Calculated properties

With PET-OMat-S+D3(BJ) (machine-learned potential), we obtain for Cs2PbSnBr6 (No. 83) a lowest Γ-point phonon frequency excluding acoustic modes (imaginary reported as negative) of -29.20 cm^-1.

With PW91, we obtain for CuAu-ordered GaSb0.5As0.5 (+0.75% biaxial strain in the (100) plane) a lowest Γ-point phonon frequency excluding acoustic modes (imaginary reported as negative) of 65.21 cm^-1.

With PET-OMat-S (machine-learned potential), we obtain for In4GaAl3N8 (No. 8) a lowest Γ-point phonon frequency excluding acoustic modes (imaginary reported as negative) of 75.98 cm^-1.

With LDA, we obtain for InBNSb (R3m) a lowest Γ-point phonon frequency excluding acoustic modes (imaginary reported as negative) of 81.91 cm^-1.

With PBEsol, we obtain for a nanosheet of copper tungsten sulfide (+4% uniaxial strain in its plane, at right angles to a shortest lattice vector) a lowest Γ-point phonon frequency excluding acoustic modes (imaginary reported as negative) of 95.34 cm^-1.

With MACE-MPA-0 (machine-learned potential), we obtain for NaBiRu2O6 (No. 123) a lowest Γ-point phonon frequency excluding acoustic modes (imaginary reported as negative) of -135.7 cm^-1.

With PBEsol, we obtain for YTaO4 (I-4m2) (on the lattice of ScTaO4) a lowest Γ-point phonon frequency excluding acoustic modes (imaginary reported as negative) of -56.61 cm^-1, an average high-frequency dielectric constant of 4.566, a n_avg (long-wavelength limit, mean over directions) of 2.137 and a birefringence Δn (n_e − n_o) of -0.117.

With MACE-MPA-0 (machine-learned potential), we obtain for Ti3NbO8 (No. 115) a lowest Γ-point phonon frequency excluding acoustic modes (imaginary reported as negative) of -84.78 cm^-1.

With BLYP, we obtain for lead zirconate (No. 221) (at 5 GPa) a lowest Γ-point phonon frequency excluding acoustic modes (imaginary reported as negative) of -120.2 cm^-1.

Calculations on GeSiO4 (Cmmm) (+1% biaxial strain in the (001) plane) with rigid-ion Morse (force field) yield a lowest Γ-point phonon frequency excluding acoustic modes (imaginary reported as negative) of 201.9 cm^-1.

Calculations on Sn2CGe (No. 115) (at 2 GPa) with PBEsol yield a lowest Γ-point phonon frequency excluding acoustic modes (imaginary reported as negative) of 65.11 cm^-1.

With SevenNet-l3i5 (machine-learned potential), we obtain for Hf2TiN2O (No. 139) a lowest Γ-point phonon frequency excluding acoustic modes (imaginary reported as negative) of 97.86 cm^-1.

Calculations on Ba4Zr3SnO12 (No. 123) with PBEsol yield a lowest Γ-point phonon frequency excluding acoustic modes (imaginary reported as negative) of 58.88 cm^-1.

With PBE+D3(BJ), we obtain for TiPBr (No. 156) (-0.5% biaxial strain in the (0001) plane) a lowest Γ-point phonon frequency excluding acoustic modes (imaginary reported as negative) of 119.1 cm^-1.

Calculations on ThPd2Si2 (No. 139) (+2.4% biaxial strain in the (001) plane, other dimensions held) with r2SCAN yield a lowest Γ-point phonon frequency excluding acoustic modes (imaginary reported as negative) of 78.68 cm^-1.

With PBEsol, we obtain for Ga2Al2SbAs3 (Amm2) a lowest Γ-point phonon frequency excluding acoustic modes (imaginary reported as negative) of 49.42 cm^-1.

When BaZrO3 (Pm-3m) at ambient pressure is measured, the electronic permittivity is 4. With LDA, we obtain for cubic BaZrO3 (Pm-3m) (at 3 GPa) a lowest Γ-point phonon frequency excluding acoustic modes (imaginary reported as negative) of 108.3 cm^-1, an average high-frequency dielectric constant of 4.926, a n_avg (long-wavelength limit, mean over directions) of 2.219 and a birefringence Δn (n_e − n_o) of 0.000.

Calculations on zinc-blende gallium phosphide (No. 216) (-3% biaxial strain in the (001) plane) with PBEsol+D3(BJ) yield a lowest Γ-point phonon frequency excluding acoustic modes (imaginary reported as negative) of 387.7 cm^-1.

With MACE-MPA-0+D3(BJ) (machine-learned potential), we obtain for 2H-tungsten diselenide (No. 194) (-1.2% uniaxial strain along [0001]) a lowest Γ-point phonon frequency excluding acoustic modes (imaginary reported as negative) of 24.04 cm^-1.

Experiment gives YAlO3 (Pnma) a size of the birefringence of 0.017 (single crystal, at 589 nm). Experiment gives YAlO3 (orthorhombic distorted perovskite (Pbnm), Pnma) an electronic permittivity of 3.677 (single crystal, along a, 300 K, spectroscopic ellipsometry). Experiment gives YAlO3 (perovskite) a refractive index of 1.94 (emission peak 347 nm). Calculations on yttrium orthoaluminate (No. 140) with PBEsol yield a lowest Γ-point phonon frequency excluding acoustic modes (imaginary reported as negative) of -171.0 cm^-1, an average high-frequency dielectric constant of 4.369, a n_avg (long-wavelength limit, mean over directions) of 2.090 and a birefringence Δn (n_e − n_o) of 0.108.

Calculations on ordered PbS0.5Se0.5 (No. 166) (+4.5% biaxial strain in the (0001) plane) with PET-MAD-S 1.6 (machine-learned potential) yield a lowest Γ-point phonon frequency excluding acoustic modes (imaginary reported as negative) of -41.23 cm^-1.

Calculations on ordered Mg0.5Zn0.5O (No. 160) (+1.5% biaxial strain in the (0001) plane) with MACE-MPA-0 (machine-learned potential) yield a lowest Γ-point phonon frequency excluding acoustic modes (imaginary reported as negative) of 119.9 cm^-1.

With LDA, we obtain for ordered HgI0.25Cl1.75 (No. 6) a lowest Γ-point phonon frequency excluding acoustic modes (imaginary reported as negative) of -76.19 cm^-1.

With PET-OMat-S (machine-learned potential), we obtain for MoSi2C3 (P3m1) a lowest Γ-point phonon frequency excluding acoustic modes (imaginary reported as negative) of 64.90 cm^-1.